Computed values

At the r²SCAN+rVV10 level, Mg₂HgTe₃ (Imm2) shows a bulk elastic modulus of 40 GPa.

At the r2SCAN meta-GGA level, Re₃Ni₇ (C2/m) shows a bulk elastic modulus of 269 GPa.

At the r2SCAN meta-GGA level, BaAg2 (P6/mmm) shows a bulk elastic modulus of 37 GPa.

At the r2SCAN meta-GGA level, Co₄Ta₂O₉ (P3̄c1) shows a bulk elastic modulus of 182 GPa. When it is measured, the bulk modulus is 170.6 GPa (equation-of-state fit to high-pressure cell volumes).

According to GGA-PBEsol, Sc₄Bi₃Te (Cmmm) has a bulk elastic modulus of 66 GPa.

At the r2SCAN meta-GGA level, BaBi3 (C2/m) shows a bulk elastic modulus of 27 GPa.

According to r²SCAN+rVV10, Zr₃GeO (Cmcm) has a bulk elastic modulus of 163 GPa.

At the r²SCAN+rVV10 level, TaSiAs (P4/nmm) shows a bulk elastic modulus of 174 GPa.

According to r²SCAN+rVV10, antifluorite Na₂S has a bulk elastic modulus of 32 GPa. When it is measured, the bulk modulus is 49.4 GPa (antifluorite).

According to r2SCAN meta-GGA, CoSn (P6/mmm) has a bulk elastic modulus of 111 GPa.

At the r2SCAN meta-GGA level, Ca₂Cu₃Ge₅ (Ibam) shows a bulk elastic modulus of 81 GPa.

At the r2SCAN meta-GGA level, Cu₆TiVSe₈ (F4̄3m) shows a bulk elastic modulus of 37 GPa.

According to r²SCAN+rVV10, 1T-SiTe₂ has a bulk elastic modulus of 33 GPa.

At the r²SCAN+rVV10 level, TiTa4S10 (R3m) shows a bulk elastic modulus of 52 GPa.

According to r²SCAN+U+rVV10, NiS₂O₆F₂ (P3̄) has a bulk elastic modulus of 26 GPa.

At the r²SCAN+rVV10 level, WIn₃Al₈Sb₁₂ (P1) shows a bulk elastic modulus of 54 GPa.

According to r²SCAN+U, Li₃FeCr₂O₆ (C2/m) has a bulk elastic modulus of 136 GPa.

According to r2SCAN meta-GGA, CaBi₄O₉ (P2/c) has a bulk elastic modulus of 82 GPa.

At the r2SCAN meta-GGA level, cubic antiperovskite Ca3GeO (Pm-3m) shows a bulk elastic modulus of 64 GPa.

At the r2SCAN meta-GGA level, Y₄TiN₅ (I4/mmm) shows a bulk elastic modulus of 176 GPa.

According to r2SCAN meta-GGA, MgSbF₅ (P2₁/c) has a bulk elastic modulus of 48 GPa.

At the r2SCAN meta-GGA level, TiMnBe₄ (F4̄3m) shows a bulk elastic modulus of 127 GPa.

According to r²SCAN+U, doubly ordered perovskite NaNdMnWO₆ has a bulk elastic modulus of 129 GPa.

At the r2SCAN meta-GGA level, LaPO (Cmcm) shows a bulk elastic modulus of 81 GPa.

At the r2SCAN meta-GGA level, orthorhombic NiGe shows a bulk elastic modulus of 149 GPa.

According to GGA-PBEsol, LaMn₂Si₂ (I4/mmm) has a bulk elastic modulus of 122 GPa.

At the GGA-PBEsol level, Hf₂AlC MAX phase (P6₃/mmc) shows a bulk elastic modulus of 144 GPa.

At the r2SCAN meta-GGA level, Y₂Sc₂Ge₂O (I4/mmm) shows a bulk elastic modulus of 100 GPa.

According to r2SCAN meta-GGA, Hf₄GeC₂ (Cmcm) has a bulk elastic modulus of 183 GPa.

At the r2SCAN meta-GGA level, Cu6TiO8 (I422) shows a bulk elastic modulus of 151 GPa.

At the r2SCAN meta-GGA level, Ga₁₅Sn₈NbO₃₂ (P1) shows a bulk elastic modulus of 54 GPa.

According to r2SCAN meta-GGA, beta-PdCu has a bulk elastic modulus of 174 GPa.